First-principles data

[the learned potential PET-MAD, at its own relaxed structure and not DFT's] monoclinic Mo9Ge7 in Cm, No. 8: volume after relaxation with a machine learning potential = 15.28 Å3/atom, ML-potential energy of formation for structures optimised with the same potential = -0.009 eV atom⁻¹, energy relative to competing phases from a machine-learning potential at its own optimized geometries = 137 meV/atom
[the learned potential PET-MAD, at its own relaxed structure and not DFT's] Pd16S7 in I-43m: volume after relaxation with a machine learning potential = 16.14 Å3/atom, ML-potential energy of formation for structures optimised with the same potential = -0.160 eV atom⁻¹, energy relative to competing phases from a machine-learning potential at its own optimized geometries = 166 meV/atom [measured: volume = 15.48 Å³/atom (diffraction), formation enthalpy = -579 kJ/mol (give or take 0.016, at 298 K, by high-temperature mixing calorimetry)]
[the learned potential PET-MAD, at its own relaxed structure and not DFT's] triclinic InW3O9 in P1, No. 1: volume after relaxation with a machine learning potential = 13.94 Å3/atom, ML-potential energy of formation for structures optimised with the same potential = -2.177 eV atom⁻¹, energy relative to competing phases from a machine-learning potential at its own optimized geometries = 4 meV/atom
[the learned potential PET-OMATPES, at its own relaxed structure and not DFT's] Ta7V3N12 in P-62m: volume after relaxation with a machine learning potential = 10.55 Å3/atom, ML-potential energy of formation for structures optimised with the same potential = -1.240 eV atom⁻¹, energy relative to competing phases from a machine-learning potential at its own optimized geometries = 56 meV/atom
[the learned potential PET-OMATPES, at its own relaxed structure and not DFT's] monoclinic AlCrSe3 in C2/m, No. 12: volume after relaxation with a machine learning potential = 24.09 Å3/atom, ML-potential energy of formation for structures optimised with the same potential = -0.948 eV atom⁻¹, energy relative to competing phases from a machine-learning potential at its own optimized geometries = 58 meV/atom
[the learned potential PET-OMATPES, at its own relaxed structure and not DFT's] orthorhombic Ba2LaNiAs3 in Cmcm, No. 63: volume after relaxation with a machine learning potential = 30.28 Å3/atom, ML-potential energy of formation for structures optimised with the same potential = -1.202 eV atom⁻¹, energy relative to competing phases from a machine-learning potential at its own optimized geometries = 123 meV/atom
[the learned potential PET-MAD, at its own relaxed structure and not DFT's] monoclinic PtTaTe2 in P2_1/m, No. 11: volume after relaxation with a machine learning potential = 25.12 Å3/atom, ML-potential energy of formation for structures optimised with the same potential = -0.415 eV atom⁻¹, energy relative to competing phases from a machine-learning potential at its own optimized geometries = 113 meV/atom
[the learned potential PET-OMATPES, at its own relaxed structure and not DFT's] hexagonal U2OsGa3 in P6_3/mmc, No. 194: volume after relaxation with a machine learning potential = 18.59 Å3/atom, ML-potential energy of formation for structures optimised with the same potential = -0.415 eV atom⁻¹, energy relative to competing phases from a machine-learning potential at its own optimized geometries = -54 meV/atom
[the learned potential PET-MAD, at its own relaxed structure and not DFT's] tetragonal CaAuAs in I4_1md, No. 109: volume after relaxation with a machine learning potential = 23.12 Å3/atom, ML-potential energy of formation for structures optimised with the same potential = -0.921 eV atom⁻¹, energy relative to competing phases from a machine-learning potential at its own optimized geometries = 59 meV/atom
[the learned potential PET-MAD, at its own relaxed structure and not DFT's] monoclinic Nb2SeO7 in C2, No. 5: volume after relaxation with a machine learning potential = 15.56 Å3/atom, ML-potential energy of formation for structures optimised with the same potential = -2.208 eV atom⁻¹, energy relative to competing phases from a machine-learning potential at its own optimized geometries = 28 meV/atom
[the learned potential PET-MAD, at its own relaxed structure and not DFT's] monoclinic As2S3 in Pc, No. 7: volume after relaxation with a machine learning potential = 27.98 Å3/atom, ML-potential energy of formation for structures optimised with the same potential = -0.138 eV atom⁻¹, energy relative to competing phases from a machine-learning potential at its own optimized geometries = 21 meV/atom [measured: As2S3 (P21/c): volume = 23.14 Å³/atom (diffraction); As2S3 (α, orpiment, P21/c): formation enthalpy = -85.8 kJ/mol (298.15 K)]
[the learned potential PET-MAD, at its own relaxed structure and not DFT's] cubic W2RhZn in F-43m, No. 216: volume after relaxation with a machine learning potential = 14.89 Å3/atom, ML-potential energy of formation for structures optimised with the same potential = 0.125 eV atom⁻¹, energy relative to competing phases from a machine-learning potential at its own optimized geometries = 378 meV/atom